When ZrNbSb (I4/mmm) (-2% biaxial strain in the (100) plane) is calculated with GGA-PBEsol, the lowest zone-centre optic mode frequency (negative when imaginary) is 84.11 cm-1. When chalcopyrite copper indium selenide (#122) is calculated with LDA, the lowest zone-centre optic mode frequency (negative when imaginary) is 53.56 cm-1. When ScAl2N3 (P-6m2) is calculated with GGA-PBEsol, the lowest zone-centre optic mode frequency (negative when imaginary) is 156.8 cm-1. When LaInS2 (#194) is calculated with MACE-MPA-0 (machine-learned potential), the lowest zone-centre optic mode frequency (negative when imaginary) is 24.98 cm-1. We ran r²SCAN on cobalt phosphosulphide (CoPS) (#31) (uniaxially strained by +1% along [100]) and found that its lowest zone-centre optic mode frequency (negative when imaginary) is 203.4 cm-1. We ran PET-OMAD-S (machine-learned potential) on lead monosulfide (PbS) (#11) (6 GPa) and found that its lowest zone-centre optic mode frequency (negative when imaginary) is 24.61 cm-1. We ran HSE06+D3 on MgSnO2 (#107) (+1% biaxial strain in (100), no Poisson relaxation) and found that its lowest zone-centre optic mode frequency (negative when imaginary) is 216.2 cm-1. We ran r²SCAN on Ge5SSe3Te (#160) ((0001) biaxial strain, ε = -1%) and found that its lowest zone-centre optic mode frequency (negative when imaginary) is 34.09 cm-1. We ran PET-MAD-S 1.6 (machine-learned potential) on ordered Mo0.5W0.5Ge2 (#65) and found that its lowest zone-centre optic mode frequency (negative when imaginary) is 141.6 cm-1. When InSc3N2As2 (P3m1) is calculated with HSE, the lowest zone-centre optic mode frequency (negative when imaginary) is 20.03 cm-1. When Mg6BeSe3Te4 (#160) is calculated with GGA-PBEsol, the lowest zone-centre optic mode frequency (negative when imaginary) is 19.55 cm-1, the mean electronic dielectric constant ε_∞ is 5.561 and the direction-averaged n(0) is 2.358. We ran r2SCAN+rVV10 on Ge3Sb2Se2Te4 (#160) and found that its lowest zone-centre optic mode frequency (negative when imaginary) is 28.04 cm-1. When δ-Al3Ni2 (#164) (uniaxially strained by -2% along [11-20]) is calculated with MEAM (force field), the lowest zone-centre optic mode frequency (negative when imaginary) is 202.2 cm-1. When HgZn4Te4S (#82) is calculated with r²SCAN, the lowest zone-centre optic mode frequency (negative when imaginary) is 44.74 cm-1. We ran PBEsol+D3(BJ) on wurtzite MgSe (P63mc) (-1% biaxial strain in the (0001) plane) and found that its lowest zone-centre optic mode frequency (negative when imaginary) is 47.89 cm-1, its mean electronic dielectric constant ε_∞ is 4.728, its direction-averaged n(0) is 2.174 and its birefringence Δn (n_e − n_o) is 0.030. Measurements on unstrained MgSe (phase not stated) find a refractive index of 2.48 (at 589 nm). Measurements on unstrained MgSe (rock-salt, Fm-3m) find an electronic permittivity of 5.95. We ran SevenNet-l3i5 (machine-learned potential) on B4N2PAs (R3m) (remark: doubtful: it relaxed to a cell whose proportions differ from the given one's by over 8%) and found that its lowest zone-centre optic mode frequency (negative when imaginary) is 137.0 cm-1. When α-PbO2-type germanium(IV) oxide (#60) is calculated with r2SCAN+D3(BJ)-ATM, the lowest zone-centre optic mode frequency (negative when imaginary) is 200.7 cm-1, the mean electronic dielectric constant ε_∞ is 4.086 and the direction-averaged n(0) is 2.022. Experimentally, GeO2 (P42/mnm) has an electronic permittivity of 4.1 (in the basal plane). Experimentally, GeO2 (amorphous) has a refractive index of 1.603 (at 656 nm). We ran HSE06+D3(BJ) on La4TeSe3At4 (#8) and found that its lowest zone-centre optic mode frequency (negative when imaginary) is 36.59 cm-1. When ordered Sn0.5Ge0.2Si0.3 (#44) is calculated with MACE-MPA-0 (machine-learned potential), the lowest zone-centre optic mode frequency (negative when imaginary) is 27.24 cm-1. We ran r²SCAN on BaGa2Se2Te2 (#66) and found that its lowest zone-centre optic mode frequency (negative when imaginary) is 29.29 cm-1, its mean electronic dielectric constant ε_∞ is 6.269 and its direction-averaged n(0) is 2.504. We ran HSE on Zn2BiS (#166) and found that its lowest zone-centre optic mode frequency (negative when imaginary) is 52.76 cm-1. We ran r²SCAN on Fr2CuAgTiS4 (#21) (uniaxially strained by -1% along [010]) and found that its lowest zone-centre optic mode frequency (negative when imaginary) is 22.31 cm-1, its mean electronic dielectric constant ε_∞ is 4.907 and its direction-averaged n(0) is 2.215. We ran r²SCAN on Na2CdGeTe2Se2 (#5) (lattice fixed to that of Ag2CdGeTe2Se2) and found that its lowest zone-centre optic mode frequency (negative when imaginary) is 25.68 cm-1. When MgHg2ZnS4 (#156) is calculated with GGA-PBEsol, the lowest zone-centre optic mode frequency (negative when imaginary) is 21.80 cm-1, the direction-averaged lattice contribution to the thermal conductivity at 300 K is 1.840 W/(m K), the κ_L perpendicular to c at 300 K is 2.357 W/(m K) and the directionally averaged lattice thermal conductivity at 300 K without isotope scattering is 1.877 W/(m K).